Calculated properties

Compound  Symmetry  System  Functional  Remark  Cell volume per atom [Å³ per atom]  experiment
Ni2Ag3Cu2Ga  Pmmm  at 6 GPa  PET-MAD-S 1.6 (machine-learned potential)  -  13.1  -
rutile FeF2  -  -  GGA-PBE  doubtful: it relaxed to a cell whose proportions differ from the given one's by over 8%  12.6  volume = 12.16 Å³/atom (diffraction)
barium calcium molybdenum oxide (Ba2CaMoO6)  Fm-3m, cubic  -  SCAN  -  14.8  volume = 14.71 Å³/atom (diffraction)
Mn2AuAl  P4/mmm  -  DFT-LDA  -  13.9  -
intermetallic LaTiAl4  P6/mmm, hexagonal  -  PET-MAD-S 1.6 (machine-learned potential)  -  20.4  -
GeSb2Se4  I-4m2, tetragonal  under 4 GPa pressure  DFT-LDA  -  23.4  -
Ru5Pt3  P-6m2  -  MACE-MPA-0 (machine-learned potential)  -  14.6  -
SiGe3  P-6m2, hexagonal  -  SCAN  -  22.1  -
Ti3V2Ge3  P63/mcm  +0.8% uniaxial strain along [0001]  GGA-PBE  -  15.3  -
Hf2N  P42/mnm  -  PET-MAD-S 1.6 (machine-learned potential)  -  15.3  -
cubic KNbO3  -  +2% biaxial strain parallel to (001)  CHGNet 0.3.0 (machine-learned potential)  -  13.8  unstrained KNbO3 (P4mm): volume = 12.98 Å³/atom (diffraction)
ScNi6C2Te2  Pm, monoclinic  +2.4% biaxial strain parallel to (100)  GGA-PBEsol  -  14.7  -
tantalum chromium vanadium nitride (TaCr3VN5)  Cm, monoclinic  under uniaxial strain of +3.6% in the [010] direction  SCAN  -  8.9  -
mercury zinc telluride (Hg2ZnTe3)  I-4m2, tetragonal  -  Stillinger-Weber (force field)  -  31.8  -
tungsten molybdenum oxide (WMoO6)  P4/mmm, tetragonal  P4/mmm-ordered, unlike-pair fraction 33%  r²SCAN  -  13.7  -
PbSiC2  P3m1  -  GGA-PBEsol  -  14.0  -
InAl2P3  Cm  -  MACE-MPA-0 (machine-learned potential)  -  22.6  -
cadmium mercury zinc telluride (Cd3Hg2Zn2Te7)  R3m, rhombohedral  +2.25% biaxial strain parallel to (0001)  GGA-PBE  -  35.5  -
Ba3ZrTi2O9  P4/mmm  +1.5% biaxial strain in the (100) plane  GGA-PBEsol  -  13.5  -
intermetallic Ni2CuSn  Ama2, orthorhombic  +0.5% biaxial strain parallel to (001)  GGA-PBE  -  13.7  unstrained Ni2CuSn (Fm-3m): volume = 13.05 Å³/atom (diffraction)
intermetallic NiPt  R-3m, rhombohedral  -  r²SCAN  -  13.4  -
rhombohedral GeTe  -  -  DFT-LDA  -  26.1  GeTe (Fm-3m): volume = 27.27 Å³/atom (diffraction)
intermetallic TiAl  R-3m, rhombohedral  -  GGA-PBE  -  16.8  -
V4CN3  P3m1, trigonal  under uniaxial strain of -2.25% in the [11-20] direction  r²SCAN  -  10.7  -
cadmium zinc sulfide (Cd2Zn3S5)  R3m, rhombohedral  -  PET-OMAD-S (machine-learned potential)  -  21.3  -
intermetallic Ta2VMn  P2/m, monoclinic  -2% biaxial strain parallel to (001)  MACE-MPA-0 (machine-learned potential)  -  15.1  -
rutile-type MnF2  -  +1.2% biaxial strain parallel to (001)  PW91  not the ground state  13.4  unstrained MnF2 (P42/mnm): volume = 13.11 Å³/atom (diffraction)
gallium aluminum arsenide (Ga3AlAs4)  P-4m2, tetragonal  -  GGA-PBE  -  23.7  -
indium gallium aluminum antimonide (InGa4AlSb6)  P3m1, trigonal  -  r²SCAN  -  30.0  -
BaHF  F-43m, cubic  -  GGA-PBEsol  -  19.9  -
Na2NbNO6  R32, rhombohedral  -  MACE-MPA-0+D3(BJ) (machine-learned potential)  -  13.6  -
potassium lanthanum ruthenium oxide (KLaRu2O6)  P4/mmm, tetragonal  under uniaxial strain of -2.4% in the [001] direction  GGA-PBE  -  12.3  -